First-principles data

According to DFT (r2SCAN), NiPdH2 (I41/amd) has a mean atomic volume of 7.5 Å^3/atom.
At the DFT (r2SCAN) level, Sr2Mg2Rh (P21/m, no. 11) shows a mean atomic volume of 31.6 Å^3/atom.
At the DFT (LDA) level, ZrRu2Be (Fm-3m, no. 225) shows a mean atomic volume of 13.6 Å^3/atom.
According to DFT (r2SCAN), Li2Tl2SiS4 (C222, no. 21) has a mean atomic volume of 22.4 Å^3/atom.
According to r²SCAN+rVV10, Ag4CuI4Br (I-4, no. 82) has a mean atomic volume of 31.8 Å^3/atom.
According to DFT (r2SCAN), CsSb4F13 (C2, no. 5) has a mean atomic volume of 17.5 Å^3/atom. As measured, CsSb4F13 (I4/m) has a volume of 17.51 Å³/atom (diffraction).
According to vdW-DF-cx, rock-salt BaS (Fm-3m) has a mean atomic volume of 31.9 Å^3/atom. Experimentally, it has a volume of 32.58 Å³/atom (diffraction).
According to r²SCAN+rVV10, epsilon-titanium monoxide has a mean atomic volume of 10.2 Å^3/atom. As measured, TiO (Fm-3m) has a volume of 9.89 Å³/atom (diffraction).
At the DFT (r2SCAN) level, Nb3As2Se5 (P42/mnm, no. 136) shows a mean atomic volume of 19.2 Å^3/atom.
At the DFT (r2SCAN) level, BaGa2AsH2 (Cm) shows a mean atomic volume of 20.7 Å^3/atom.
According to DFT-PBEsol, PdTiTe2 (Pmn21, no. 31) has a mean atomic volume of 25.0 Å^3/atom.
At the r²SCAN+rVV10 level, SrGeSeS (P21, no. 4) shows a mean atomic volume of 24.6 Å^3/atom.
According to hybrid DFT (HSE06), zavaritskite (bismuth oxide fluoride) has a mean atomic volume of 14.5 Å^3/atom. When it is measured, the volume is 14.57 Å³/atom (diffraction).
According to r²SCAN+rVV10, K2AgSbBr6 (Fm-3m) has a mean atomic volume of 33.7 Å^3/atom.
At the DFT (r2SCAN) level, Cs2BiReO6 (P3m1, no. 156) shows a mean atomic volume of 25.5 Å^3/atom.
According to r²SCAN+rVV10, Ra2ZrSe4 (Pbam, no. 55) has a mean atomic volume of 32.6 Å^3/atom.